Task: estimate the r2SCAN result for Nb2TaTi (#225).
Answer: density of states within about 0.2 eV of the Fermi level 1.787 states/eV per atom, mean Fermi velocity 4.220 10⁵ m/s, Drude plasma energy (mean over directions) 7.669 eV and resistivity times mean free path, ρλ (mean over directions) 4.138 10⁻¹⁶ Ω m²

Task: estimate the PBE result for NiCaCl3 (#221).
Answer: density of states within about 0.2 eV of the Fermi level 0.329 states/eV per atom

Q: What does PBE give for Al6WZr (#123)?
A: The density of states within about 0.2 eV of the Fermi level is 0.359 states/eV per atom.

Task: estimate the PBE result for Al (Fm-3m) (+1.6% biaxial strain in the (111) plane, other dimensions held).
Answer: density of states within about 0.2 eV of the Fermi level 0.397 states/eV per atom, mean Fermi velocity 14.99 10⁵ m/s, Drude plasma energy (mean over directions) 12.51 eV, Drude plasma energy (in the basal plane) 12.57 eV, Drude plasma energy (along c) 12.38 eV and resistivity times mean free path, ρλ (mean over directions) 4.972 10⁻¹⁶ Ω m²
As measured, unstrained Al (Fm-3m) has a plasma energy of 15 eV, a plasma energy of 14.98 eV, a plasma energy of 15.3 eV (Drude fit to optical data) and a product of resistivity and mean free path of 7.6 10⁻¹⁶ Ω m² (single crystal, by Fuchs' model, residual resistivity against thickness).

Q: What does PBEsol give for Nb3CN (#160)?
A: The density of states within about 0.2 eV of the Fermi level is 0.533 states/eV per atom, the shear modulus (Hill average) is 117.5 GPa, the Young's modulus (Hill average) is 307.7 GPa, the elastic constant C11 is 463.7 GPa, the elastic constant C12 is 148.8 GPa and the elastic constant C13 is 197.3 GPa.

Task: estimate the PBEsol+SOC result for hcp Y (P63/mmc) (+0.75% biaxial strain in the (11-20) plane).
Answer: density of states within about 0.2 eV of the Fermi level 1.978 states/eV per atom and mean Fermi velocity 2.543 10⁵ m/s

Q: What does PBE+D3(BJ) give for Cd2C (#225)?
A: The density of states within about 0.2 eV of the Fermi level is 0.127 states/eV per atom.

Task: estimate the WC result for LaB6 (#221) (-2.4% biaxial strain in the (001) plane).
Answer: density of states within about 0.2 eV of the Fermi level 0.123 states/eV per atom